Computed values

| crystal | space group | experiment | functional | mean atomic volume [Å³/atom] |
|---|---|---|---|---|
| anatase-type ZrO2 | I41/amd | ZrO2 (P21/c): volume 11.88 Å³/atom (diffraction) | SevenNet-0 (machine-learned potential) | 14.9 |
| Ga3AsBi2 | Imm2 | - | DFT (PBEsol) | 28.5 |
| cubic K2SbNbO6 | Fm-3m | - | DFT (LDA) | 12.3 |
| Ba2BiPbO6 | C2/m | - | DFT (PBE) | 16.7 |
| orthorhombic ordered Cd0.5Zn0.5O | C222 | - | DFT (PBE) | 14.4 |
| cubic KNaTaNbO6 | F-43m | - | MACE-MPA-0 (machine-learned potential) | 13.0 |
| Li2Ga2TaVS8 | C2/m | - | DFT (PBEsol) | 18.7 |
| monoclinic ordered Ge0.5Si0.5O2 | C2 | - | DFT (PBEsol) | 16.5 |
| orthorhombic ordered AlP0.75As0.25 | I212121 | - | DFT (PBE) | 21.5 |
| orthorhombic ordered Zr0.5Ti0.5O2 | Pmma | - | DFT (PBEsol) | 12.7 |
| rhombohedral GeCrTe3 | R-3 | volume 27.36 Å³/atom (270 K, diffraction) | r2SCAN+D3(BJ) | 28.1 |
| cubic CsRbAgSbCl6 | F-43m | - | DFT (r2SCAN) | 30.2 |
| orthorhombic GaBSbP | I212121 | - | PET-OMat-S (machine-learned potential) | 19.3 |
| Ni8As6BiSb | Fmm2 | - | DFT (PBE) | 15.6 |
| rhombohedral In4Ga4As4BiSb3 | R3m | - | DFT (PBEsol) | 28.8 |
| monoclinic Ge4STeSe2 | Pm | - | r2SCAN+rVV10 | 24.4 |
| ilmenite-type NiTiO3 | - | volume 10.08 Å³/atom (diffraction) | SevenNet-l3i5 (machine-learned potential) | 10.4 |
| orthorhombic PbSn | Pmma | - | DFT (PBEsol) | 38.0 |
| wolframite-type ScTaO4 | P2/c | - | MACE-MPA-0+D3(BJ) (machine-learned potential) | 11.8 |
| rhombohedral RbAsF6 | R-3 | - | PET-OMAD-S (machine-learned potential) | 15.9 |
| trigonal ordered AlAs0.5Sb0.5 | P3m1 | - | MACE-MPA-0+D3(BJ) (machine-learned potential) | 25.5 |
| cubic CsMgF3 | Pm-3m | - | PBEsol+U | 14.5 |
| tetragonal WGe2 | I4/mmm | - | DFT (PBEsol) | 14.9 |
| BaCaZr2O6 | Imm2 | - | rigid-ion Morse (force field) | 14.0 |